| Crystal | Space group | System | Functional | Calculated band gap [eV] | measured |
|---|---|---|---|---|---|
| AsMgSbSi | I212121, orthorhombic | - | HSE | 1.27 | - |
| SrTaCl7 | P21/m | - | DFT-LDA | 1.98 | - |
| InLa2Pt4Si3 | P-4m2, tetragonal | (001) in-plane biaxial strain of +2% | rSCAN | 0.00 | - |
| Ca3Ga2O6 | I4/mmm, tetragonal | -2% strain applied along the [100] axis | DFT-LDA | 1.58 | - |
| BaCdNaSb | F-43m, cubic | - | DD-RSH-CAM | 0.68 | - |
| Al2BiLaO6 | P4/mmm, tetragonal | - | GGA-PBEsol | 2.93 | - |
| MnNi12Pd3 | P4/mmm, tetragonal | - | HISS | 0.00 | - |
| Ba2Cu3FeGa10 | Cm, monoclinic | at a pressure of 2.5 GPa | GAM | 0.00 | - |
| LaCuAl4Ge2 | R-3m | - | HSE | 0.00 | - |
| Fe2Mn3Ni2Pt | R3m, rhombohedral | - | r²SCAN | 0.00 | - |
| Al5AsGa2P6 | R3m, rhombohedral | at a pressure of 4 GPa | AM05 | 1.18 | - |
| InNi4SbSn2 | Pmm2, orthorhombic | - | AM05 | 0.00 | - |
| O2S | Aea2, orthorhombic | at a pressure of 0.5 GPa | GW (G₀W₀@r2SCAN) | 6.70 | - |
| Al2AsIn4P3Sb2 | R3, rhombohedral | (10-10) in-plane biaxial strain of -2.25% | PBEsol0 | 1.09 | - |
| GeMgN2 | R-3m, rhombohedral | +0.5% strain applied along the [1-100] axis | HSE | 3.82 | GeMgN2 (Pna21): band gap = 4.28 eV (film, optical transmittance) |
| Cu2GeHgSe2Te2 | Amm2, orthorhombic | +2.4% strain applied along the [100] axis | DFT-LDA | 0.00 | - |